Simulation summary

monoclinic SrFeScO₄ in C2/m was studied in r2SCAN+U+rVV10, where its largest atomic moment equals 3.87 μB, its magnetisation equals 0.00 T and its lead of parallel spins over the best other order equals -63.9 meV per magnetic atom.
thortveitite-type Mn₂P₂O₇ was studied in DFT (r2SCAN), where its largest atomic moment equals 4.22 μB, its magnetisation equals 0.00 T and its lead of parallel spins over the best other order equals -3 meV per magnetic atom.
orthorhombic YbNiH in Cmcm was studied in DFT-PBE, where its largest atomic moment equals 0.22 μB, its magnetisation equals 0.10 T, its size of the spin polarisation at Fermi level equals 63 % and its lead of parallel spins over the best other order equals 2 meV per magnetic atom.
Ag2ReCl6 in R-3 was studied in r2SCAN+rVV10, where its largest atomic moment equals 1.77 μB, its magnetisation equals 0.00 T and its lead of parallel spins over the best other order equals -21 meV per magnetic atom.
orthorhombic BaCaMn₂As₄ in Pmn2₁ was studied in DFT (r2SCAN), where its largest atomic moment equals 3.89 μB, its magnetisation equals 0.00 T and its lead of parallel spins over the best other order equals -481 meV per magnetic atom.
cubic K₂MnF₆ was studied in r2SCAN+U (remark: the magnetic order is undecided), where its largest atomic moment equals 2.50 μB, its magnetisation equals 0.00 T and its lead of parallel spins over the best other order equals 0.0 meV per magnetic atom.
Within DFT (r2SCAN), tetragonal SrNi₂F₆ in I-42m is found to have a largest atomic moment of 1.68 μB, a magnetisation of 0.00 T and a lead of parallel spins over the best other order of -100.7 meV per magnetic atom.
tetragonal NaMn₂SbTe in I4mm was studied in DFT (r2SCAN), where its largest atomic moment equals 4.16 μB, its magnetisation equals 0.00 T and its lead of parallel spins over the best other order equals -350.4 meV per magnetic atom.
Within DFT-PBE, monoclinic LiMn₂F₆ in P2₁/c is found to have a largest atomic moment of 3.71 μB, a magnetisation of 0.97 T, a size of the spin polarisation at Fermi level of 100 % and a lead of parallel spins over the best other order of 2 meV per magnetic atom.
Within r2SCAN+U, Sr2Co2O5 in Pm is found to have a largest atomic moment of 2.71 μB, a magnetisation of 0.00 T and a lead of parallel spins over the best other order of -40 meV per magnetic atom. In experiments on SrCoO2.5 (Ima2), the ordered moment is 3.12 μB (for Co, give or take 0.13, the larger of two, on the octahedral site, at 10 K, by neutron diffraction, on a powder).
MnCl2 in Pn-3m was studied in r2SCAN+U, where its largest atomic moment equals 4.33 μB, its magnetisation equals 0.00 T and its lead of parallel spins over the best other order equals -44 meV per magnetic atom.
FeCoIrAl in F-43m was studied in DFT (r2SCAN), where its largest atomic moment equals 3.22 μB, its magnetisation equals 1.15 T, its size of the spin polarisation at Fermi level equals 100 % and its lead of parallel spins over the best other order equals 224 meV per magnetic atom.